First-principles data

## YOsB2 (Pnma, No. 62)
PBE results
volume per atom: 12.5 Å3/atom

## NaYSe2 (R-3m, No. 166)
r2SCAN+rVV10 results
volume per atom: 25.2 Å3/atom

## InAlP2 (Pna21, No. 33)
r2SCAN results
volume per atom: 22.9 Å3/atom

## ScOs2Si2 (Pbcm, No. 57)
r2SCAN results
volume per atom: 14.8 Å3/atom

## PbCuTeO4 (Cc, No. 9)
r2SCAN+rVV10 results
volume per atom: 14.9 Å3/atom

## MnTaO3F3 (R3, No. 146)
r2SCAN+U results
volume per atom: 12.4 Å3/atom

## Rb2PdI2Br4 (I4/mmm)
HSEsol results
volume per atom: 33.5 Å3/atom
lab value: volume 35.45 Å³/atom (diffraction)

## AgCl2 (Pnnm)
r2SCAN results
volume per atom: 25.6 Å3/atom

## Co2SiO4 (Pnma)
r2SCAN+U results
volume per atom: 10.6 Å3/atom
lab value: volume 10.54 Å³/atom (diffraction)

## KSbF6 (R-3)
PBE0 results
volume per atom: 23.6 Å3/atom

## PbS (lead sulfide) (I4mm, No. 107)
PBE results
volume per atom: 30.9 Å3/atom
lab value: PbS (Fm-3m): volume 25.91 Å³/atom (150 K, diffraction)

## SrCu2 (P6/mmm, No. 191)
r2SCAN results
volume per atom: 22.0 Å3/atom

## CsPtO3 (P63/mmc)
vdW-DF3-opt2 results
volume per atom: 18.5 Å3/atom

## YTh2SiN5 (Pna21, No. 33)
r2SCAN results
volume per atom: 13.6 Å3/atom

## HoMgGa (P-62m)
r2SCAN results
volume per atom: 22.0 Å3/atom

## LaTiSe3 (Cmcm, No. 63)
r2SCAN results
volume per atom: 23.9 Å3/atom

## KCrBr3 (Cc, No. 9)
r2SCAN+U+rVV10 results
volume per atom: 29.1 Å3/atom

## cubic rubidium lead bromide (Pm-3m, No. 221)
r2SCAN results
volume per atom: 41.5 Å3/atom

## Cs2Na(BF4)F2 (Pc, No. 7)
r2SCAN results
volume per atom: 17.3 Å3/atom

## Sr2HgF6 (P-3m1)
r2SCAN results
volume per atom: 15.5 Å3/atom

## MnSeO3·H2O (Ama2)
r2SCAN+U results
volume per atom: 12.1 Å3/atom

## CoMnS2 (P63mc, No. 186)
r2SCAN results
volume per atom: 19.6 Å3/atom

## LiCrVCl6 (Pnn2, No. 34)
PBE results
volume per atom: 21.2 Å3/atom

## CrV4O5 (C2/m, No. 12)
r2SCAN+U results
volume per atom: 10.7 Å3/atom